Computed values

crystal	symmetry	system	functional	remark	result	measured
Na	Im-3m	-	MACE-MPA-0 (machine-learned potential)	-	volume 37 Å³ per atom	volume = 39.49 Å³/atom (293 K, diffraction)
niobium vanadium iodide (NbVI6)	#162	under uniaxial strain of -0.75% in the [11-20] direction	rev-vdW-DF2	doubtful	energy difference ΔE with respect to the unstrained lattice -4.698 meV atom⁻¹; axial stress under uniaxial loading (tensile positive) -0.107 GPa	-
intermetallic Mg2Pt9Pd	#123	-	PET-OMat-S (machine-learned potential)	-	formation energy -0.4 eV/atom	-
calcium gold arsenide (CaAuAs)	#187	-	HSE12	-	average DOS within approximately ±0.2 eV of the Fermi level 0.151 states/eV per atom; avg. Fermi velocity vF 6.192 10⁵ m/s	-
TaHfW2	Fm-3m	-	HSEsol	-	calculated band-gap energy 0.0 eV	-
americium(III) oxychloride (AmOCl)	#129	-	PBEsol+SOC	-	maximum spin magnetic moment on a single atom 5.645 μ_B; largest orbital moment magnitude on any atom 1.510 μ_B	-
Rb2VCl2Br4	#139	magnetic moments in a 120° spiral	GGA-PBEsol	-	total magnetic moment per atom 0.0 μB per atom	-
LaP	Pm-3m	-	GGA-PBEsol	-	volume 23 Å³ per atom	LaP (Fm-3m): volume = 27.34 Å³/atom (diffraction)
thortveitite-type scandium digermanate	#12	-	B3LYP	-	calculated band-gap energy 6.6 eV	-
Hg3SnSe3Te	#38	-	HSE	doubtful: it includes the strain energy of another functional's geometry	formation energy -0.2 eV/atom	-
intermetallic Ta2CoAg	#25	-	GGA-PBEsol	-	total magnetic moment per atom 0.1 μB per atom	-
Zr3PtS6Se2	#156	-3% (0001) biaxial strain	HSE06+D3	-	calculated lowest direct bandgap 1.857 eV; energy difference ΔE with respect to the unstrained lattice 23.33 meV atom⁻¹; mean in-plane stress σ∥ (positive = tensile) -5.546 GPa	-
ZnB2GeO6	R-3	-	GGA-PBEsol	-	formation energy -2.1 eV/atom	-
Cd5HgSSe5	#156	-	Stillinger-Weber (force field)	without LO-TO splitting	top zone-centre optical mode 340 cm⁻¹	-
yttrium cobalt phosphide (Y2Co5P2)	#123	+1.5% (001) biaxial strain	r²SCAN	-	average DOS within approximately ±0.2 eV of the Fermi level 0.607 states/eV per atom; spin polarization near the Fermi level 11.51 %; maximum spin magnetic moment on a single atom 1.479 μ_B	-
Ba2SrFeO6	Fm-3m	-	revTPSS	-	average DOS within approximately ±0.2 eV of the Fermi level 0.445 states/eV per atom; spin polarization near the Fermi level -99.67 %; maximum spin magnetic moment on a single atom 2.330 μ_B	-
Ca6CTeCl6	#123	-	r²SCAN	-	calculated band-gap energy 0.0 eV	-
intermetallic Rh5NiAl6	#65	-	HSE	-	average DOS within approximately ±0.4 eV of the Fermi level 0.274 states/eV per atom	-
cesium platinum fluoride (CsPtF6)	#166	under uniaxial strain of -1% in the [1-100] direction	v2-sregTM	-	average DOS within approximately ±0.2 eV of the Fermi level 1.618 states/eV per atom	-
ordered In0.8Al0.2Sb	#8	-	HSE	-	average Sb-site bond length (first coordination sphere) 2.789 Å	-
intermetallic SrCu	#194	-	r²SCAN	-	average DOS within approximately ±0.2 eV of the Fermi level 0.553 states/eV per atom; Hill shear modulus 12.12 GPa; VRH Young's modulus 31.43 GPa; elastic constant C11 57.81 GPa; elastic constant C12 24.17 GPa; elastic constant C13 9.52 GPa	-
manganese rhodium cobalt germanide (MnRhCoGe)	#216	under uniaxial strain of +1% in the [111] direction	GGA-PBEsol	-	average DOS within approximately ±0.2 eV of the Fermi level 0.278 states/eV per atom; avg. Fermi velocity vF 5.857 10⁵ m/s; spin polarization near the Fermi level 87.16 %; maximum spin magnetic moment on a single atom 3.328 μ_B; E_MCA (positive: easy axis, negative: easy plane) 0.009 meV atom⁻¹; K_MCA (> 0 for an easy axis) 0.109 MJ/m³	-
Cd2Zn3SeSTe3	#8	Cm ordered phase, 67% dissimilar pairs	PET-MAD-S 1.6 (machine-learned potential)	-	volume 28 Å³ per atom	-
Li2InGaS4	I-42m	-	PET-MAD-S 1.6+D3(BJ) (machine-learned potential)	without LO-TO splitting	top zone-centre optical mode 408 cm⁻¹	-
Pb2CGe	#160	under uniaxial strain of +1.5% in the [0001] direction	WC	-	average DOS within approximately ±0.2 eV of the Fermi level 0.257 states/eV per atom; avg. Fermi velocity vF 5.784 10⁵ m/s	-
C6H16O4P2	#2	-	B1WC	-	calculated lowest direct bandgap 5.539 eV	-
Ge2H8N2	#14	-	PBEsol+D3(BJ)	-	me* 0.65 m₀	-
calcium acetylide (CaC2)	#2	initial space group P-1, form 2	HSE06@PBE	-	calculated band-gap energy 3.4 eV	-
In2Al3PAs4	#44	+1% (001) biaxial strain	GW (G₀W₀@HSE06)	-	calculated band-gap energy 2.0 eV	-
Cd3Zn5S4Se4	#156	pressurized to 6 GPa	PET-OMAD-S (machine-learned potential)	-	volume 21 Å³ per atom	-
CdSiP2	I-42d	-1.6% uniaxial strain along [110]	WC	-	harmonic mean of the directional hole effective masses 0.277 m₀	unstrained CdSiP2 (chalcopyrite, I-42d): hole mass = 0.7 m_e
thallium zinc iodide (TlZn2I5)	#5	in the CsZn2I5 lattice	GGA-PBEsol	doubtful	me* 0.63 m₀	-